Computed values

Calculations on W3Ni [Pm-3n] with TM (remark: doubtful: it includes the strain energy of another functional's geometry) yield a heat of formation of 0.17 eV per atom.
Calculations on Sc3Ru2Pt [P4/mmm] with DFT (PBEsol) yield a heat of formation of -0.80 eV per atom.
Calculations on Mg3Pd4Al [I4/mmm] with DFT-LDA yield a heat of formation of -0.80 eV per atom.
Calculations on TiTaCoSi2 [I-4m2] with DFT (PBEsol) yield a heat of formation of -0.28 eV per atom.
Calculations on C9H11NS3 [P1] with r²SCAN+rVV10 yield a heat of formation of -0.07 eV per atom.
With MACE-MPA-0+D3(BJ) (machine-learned potential), we obtain for Li9NO3 [Pm-3m] a heat of formation of -1.44 eV per atom.
Calculations on Sb2AsSe2 [C2/m] with DFT (r2SCAN) (remark: doubtful: it includes the strain energy of another functional's geometry) yield a heat of formation of -0.19 eV per atom.
Calculations on MnAg3 [I4/mmm] with DFT (r2SCAN) (remark: not the ground state) yield a heat of formation of 0.04 eV per atom.
Calculations on Sc2Zr3N4 [P-3m1] with DFT (PBEsol) yield a heat of formation of -1.83 eV per atom.
Calculations on K2CaPbI6 [Fm-3m] with DFT (PBEsol) yield a heat of formation of -1.35 eV per atom.
Calculations on Sc2AsSb [P63/mmc] with DFT (PBEsol) yield a heat of formation of -1.19 eV per atom.
Calculations on In2Sn5 [R-3m] with DFT (PBEsol) yield a heat of formation of 0.00 eV per atom.
With DFT (PBEsol), we obtain for Y5PAs4 [Immm] a heat of formation of -1.60 eV per atom.
With vdW-DF2, we obtain for WPt6Ti5 [Cmmm] (remark: doubtful: it includes the strain energy of another functional's geometry) a heat of formation of -0.65 eV per atom.
With DFT-LDA, we obtain for TaTiW2 [Pm-3m] (remark: doubtful: it includes the strain energy of another functional's geometry) a heat of formation of -0.01 eV per atom.
Calculations on Rh3AgCu4 [Cm] with DFT (PBEsol) yield a heat of formation of 0.14 eV per atom.
Calculations on PbHg3S3Te [R3m] with PBEsol+D3 (remark: doubtful: it includes the strain energy of another functional's geometry) yield a heat of formation of -0.24 eV per atom.
With DFT-LDA, we obtain for Hf4Ru3Zn [P4/mmm] (remark: doubtful: it includes the strain energy of another functional's geometry) a heat of formation of -0.63 eV per atom.
With DFT (PBEsol), we obtain for VHg [P21/m] a heat of formation of 0.23 eV per atom.
Calculations on cubic Nb3Sn with DFT (r2SCAN) yield a heat of formation of -0.22 eV per atom. When NbSn0.3333 (alloy, Pm-3n) is measured, the formation enthalpy is -21.59 kJ/mol (298 K, Knudsen effusion mass spectrometry at high temperature).
With vdW-DF-C09, we obtain for NaLaIn2I6 [R3] (remark: doubtful: it relaxed to a cell whose proportions differ from the given one's by over 8%) a heat of formation of -1.52 eV per atom.
Calculations on InGa3Sb3As [R3m] with PET-OMAD-S (machine-learned potential) yield a heat of formation of -0.15 eV per atom.
With DFT (PBEsol), we obtain for Ta2Rh2In [I4/mmm] a heat of formation of -0.41 eV per atom.
With WC, we obtain for MgLu3Rh3Zn2 [Amm2] (remark: doubtful: it includes the strain energy of another functional's geometry) a heat of formation of -0.70 eV per atom.
Calculations on VNi8 [I4/mmm] with DFT-LDA (remark: doubtful: it includes the strain energy of another functional's geometry) yield a heat of formation of -0.13 eV per atom.
With rSCAN, we obtain for BaLuCuCoO5 [P4mm] (remark: doubtful: it includes the strain energy of another functional's geometry) a heat of formation of -2.27 eV per atom.
With hybrid DFT (HSE06), we obtain for CaRuFeP2 [I-4m2] (remark: doubtful: it includes the strain energy of another functional's geometry) a heat of formation of -0.68 eV per atom.
Calculations on Au5Cu3 [P4/mmm] with optB88-vdW yield a heat of formation of -0.05 eV per atom.
Calculations on C6H9TlF3NO [P21/c] with DFT-LDA (remark: doubtful: it includes the strain energy of another functional's geometry) yield a heat of formation of -0.65 eV per atom.
Calculations on MnIr2Al4 [R-3m] with hybrid DFT (HSE06) yield a heat of formation of -0.87 eV per atom.
With rev-vdW-DF2, we obtain for PbS [I4/mmm] a heat of formation of -0.67 eV per atom. In the lab, PbS (Fm-3m) shows a formation enthalpy of -100 kJ/mol (298 K).
Calculations on Ni2AuCuIn2 [P3m1] with DFT (PBEsol) yield a heat of formation of -0.04 eV per atom.